Calculated properties

1. La3YS6 (space group P3m1): HSE06 calculated bandgap 3.03 eV
2. CaMg3Se4 (space group Cm): PBEsol calculated bandgap 2.40 eV
3. monoclinic ordered In0.5Ga0.5P0.5Sb0.5 (space group #9): RS-DDH calculated bandgap 0.76 eV
4. orthorhombic Ta2NbC3 (space group #71): SG4 calculated bandgap 0.00 eV
5. tetragonal DyIrSi3 (space group #107): LDA (VWN) calculated bandgap 0.00 eV
6. tetragonal NbPdPt (space group #107): HSE06 calculated bandgap 0.00 eV
7. monoclinic Li4Sr3SnSiN6 (space group #8): PBEsol calculated bandgap 1.95 eV
8. tetragonal CdGeSe2 (space group #123): MS2 calculated bandgap 0.00 eV
9. delafossite AgAlO2 (space group R-3m), -1.5% biaxial strain in the (10-10) plane: AM05 calculated bandgap 1.64 eV; vs experimental value: unstrained AgAlO2 (3-layer polytype, R-3m): band gap = 3.2 eV (powder, diffuse reflectance)
10. cubic VRuIrGa (space group #216), external pressure of 4.5 GPa: HSE06 calculated bandgap 0.00 eV
11. orthorhombic TiRuCN (space group #25): HISS calculated bandgap 0.00 eV
12. tetragonal ordered AuIn0.5Al0.5Se2 (space group #82), with the lattice vectors of Ag2InAlSe4: optB86b-vdW calculated bandgap 0.00 eV
13. monoclinic Hf10PbSi (space group #12), with the lattice vectors of Ti10PbSi: BEEF-vdW calculated bandgap 0.00 eV
14. orthorhombic CaAl2Se4 (space group #66): SOGGA11-X calculated bandgap 5.58 eV
15. tetragonal Ni2CuGa (space group #123), applied [110]–[001] shear of +2.25%: HSE06 calculated bandgap 0.00 eV
16. Ga3AlSb4 (space group Pm): HSE06 calculated bandgap 0.78 eV
17. triclinic ZnAl2SeTe3 (space group #1), -2.25% [001] uniaxial strain, lateral dimensions fixed: RS-DDH calculated bandgap 2.54 eV
18. K2Ca2I5Br (space group Amm2): HSE06 calculated bandgap 4.73 eV
19. orthorhombic Pb3SeTe2 (space group #71), with the lattice vectors of Ba3SeTe2: HSE06 calculated bandgap 1.38 eV
20. tetragonal CuHg2BS4 (space group #82), -0.75% [100] uniaxial strain: HSE06 calculated bandgap 1.33 eV
21. trigonal Ti3C2N (space group #164), +0.8% [1-100] uniaxial strain: PBEsol calculated bandgap 0.00 eV
22. cubic VPt2Al (space group #225): LDA calculated bandgap 0.00 eV
23. alpha-tin monosulfide (space group #62), biaxial ε∥ = +2%, (100) plane: HSEsol calculated bandgap 1.62 eV; vs experimental value: unstrained SnS (orthorhombic, Pnma): band gap = 1.08 eV
24. NbTiGe (space group I4/mmm), on the lattice of HfTiGe: HSE06 calculated bandgap 0.00 eV
25. orthorhombic Al4NP2As (space group #25), +1% [001] uniaxial strain, lateral dimensions fixed: HISS+SOC calculated bandgap 1.81 eV
26. GeSi3 (space group P-4m2), -0.75% biaxial strain in the (001) plane: GFN1-xTB (tight binding) (remark: doubtful: the gap is so narrow that the bands may be crossed or inverted) calculated bandgap 0.09 eV
27. tetragonal YCuAl5 (space group #123): r2SCAN calculated bandgap 0.00 eV
28. orthorhombic TaNb2Cr2Mo (space group #65), biaxial ε∥ = +2.4%, (010) plane: HSE12 calculated bandgap 0.00 eV
29. monoclinic ordered BeZnTe0.5Se1.5 (space group #6), biaxial ε∥ = -2%, (100) plane: r2SCAN+SOC calculated bandgap 1.74 eV
30. monoclinic BiTeBr (bismuth tellurobromide) (space group #11): HSE06+D3(BJ) calculated bandgap 1.70 eV; vs experimental value: BiTeBr (P3m1): band gap = 0.54 eV
31. RbNaPH (space group P3m1): r2SCAN calculated bandgap 1.49 eV
32. InS (space group R-3m), +1.5% shear strain between [11-20] and [0001]: HSE06+D3 calculated bandgap 1.74 eV; vs experimental value: unstrained InS (β, orthorhombic, Pnnm): band gap = 2.07 eV (indirect)